Computed values

Ti2CSi (Pmm2), +2.4% biaxial strain in (001), no Poisson relaxation | MACE-MPA-0 (machine-learned potential) | strain energy per atom 12.91 meV/atom | average of the two in-plane principal stresses (tension taken as positive) 6.090 GPa
GeSb2Se2Te2 (Imm2) | DFT-PBEsol | average volume per atom 29.7 Å^3/atom
Ga2Se2Te, 2D slab, fixed Sb2Se2Te cell | DFT-PBEsol | electronic DOS in a window of about ±0.2 eV centered on the Fermi energy 0.806 states/eV per atom
Hf2ZrTiO8 (Cmm2), -3% uniaxial strain along [100], other dimensions held | MS2 | harmonic average of the effective mass of holes over crystal directions 1.983 m₀
Ba (Im-3m) | DFT-r2SCAN | electronic DOS in a window of about ±0.2 eV centered on the Fermi energy 1.251 states/eV per atom | isotropic shear modulus μ (Hill approximation) 6.15 GPa | Hill-averaged Young's modulus 14.93 GPa | elastic stiffness coefficient c11 13.13 GPa | elastic stiffness coefficient c12 6.49 GPa | elastic stiffness coefficient c44 9.28 GPa [measured: shear modulus = 4.8 GPa (bcc (A2), 298 K), Young's modulus = 13 GPa (bcc), C11 = 12.6 GPa (single crystal), C12 = 8 GPa (single crystal), C44 = 9.5 GPa (300 K, inelastic neutron scattering)]
ZnGeN2 (P-6m2), under an applied pressure of 1.5 GPa | PBE+D3(BJ) | volume change -2.070 %
Ti2Nb2CN3 (Pmmm) | PET-OMAD-S (machine-learned potential) | E_form -1.42 eV atom⁻¹
CoPt3Si4 (I4mm) | MACE-MPA-0 (machine-learned potential) | incompressibility 203 GPa
Ta3Mo (P4/mmm) | DFT (LDA) | electronic DOS in a window of about ±0.2 eV centered on the Fermi energy 1.097 states/eV per atom
trigonal Ge2Sb2Te5 | rev-vdW-DF2 | lattice parameter a 4.276 Å | unit-cell parameter c 17.13 Å | density 6.285 g/cm^3 | mean nearest-neighbour distance 3.002 Å | shortest Sb–neighbor distance in the first coordination shell 3.014 Å | maximum distance from Sb to its first-shell neighbors 3.193 Å [measured: a = 4.22, c = 17.17 Å (HCP), density = 6.441 g/cm³ (trigonal, X-ray density)]
ordered Si0.5Sn0.5 (P63mc), +1% biaxial strain in (0001), no Poisson relaxation | DFT (LDA) (remark: without LO-TO splitting) | ω_max(Γ) 343 cm⁻¹
KTaO3 (Pm-3m), -4.5% axial strain along [111] at fixed cross-section | DFT-r2SCAN (remark: doubtful: the result may have an error that comes from the set-up or the analysis) | effective mass of electrons 0.41 m₀ [measured: unstrained KTaO3 (perovskite, Pm-3m): electron mass = 0.8 m_e (density-of-states, Seebeck coefficient)]